[r2SCAN+D4] Pt₂Cu [P3̄m1, #164]: volume = 14.1 Å³ per atom
[r2SCAN+rVV10] Li₂In₅As₃Te₄ [I4̄m2, #119]: volume = 30.5 Å³ per atom
[r2SCAN] Sc₂NiAl₄Ge₂ [I4/mmm, #139], (114) slab, spin polarisation off: surface energy = 1.14 J/m²
[HSE06] KCu₃Zr₂O₆ [P6₃/mcm, #193]: theoretical band gap = 3.44 eV
[r2SCAN] Li₃SrAlO₄ [P1̄, #2]: magnetic moment = 0.00 μB per atom
[HSE06] K₃TiS₃ [Cmce, #64]: theoretical band gap = 1.96 eV
[r2SCAN] Ca8Pa7TeF48 [I4mm]: volume = 21.9 Å³ per atom
[r2SCAN] Sr2Ga2O5 [Ima2]: density = 5.49 g/cm³, energy above competing phases = 25 meV/atom, cohesive energy = 5.18 eV/atom
[r2SCAN] Nb3Ga2B4 [Immm]: formation energy = -0.61 eV per atom
[r2SCAN] calcium disilicide (CaSi₂) [P6₃/mmc, #194]: volume = 20.9 Å³ per atom; vs observed: CaSi2 (P-3m1): volume = 22.25 Å³/atom (diffraction)
[HSE06] NiTi₇V₇O₂₄(PO₄) [P1, #1] (remark: the magnetic order is undecided): largest atomic moment = 1.70 μB, magnetisation = 0.09 T, lead of parallel spins over the best other order = -3 meV per magnetic atom
[HSE06] copper aluminum oxide (CuAlO₂) [I4̄m2, #119]: formation energy = -2.07 eV per atom
[HSE06] YSc3O6 [Ia-3]: theoretical band gap = 5.41 eV
[r2SCAN] Li₂MgO₂ [P4₂/nmc, #137], (102) slab: ionization energy = 4.43 eV
[HSE06 with spin-orbit coupling] BiAlS₂ [P2/c, #13]: narrowing of HSE06's band gap by spin-orbit coupling = 0.00 eV
[r2SCAN+rVV10] Cs₅Na₄Te₄ [I4/mmm, #139]: formation energy = -1.13 eV per atom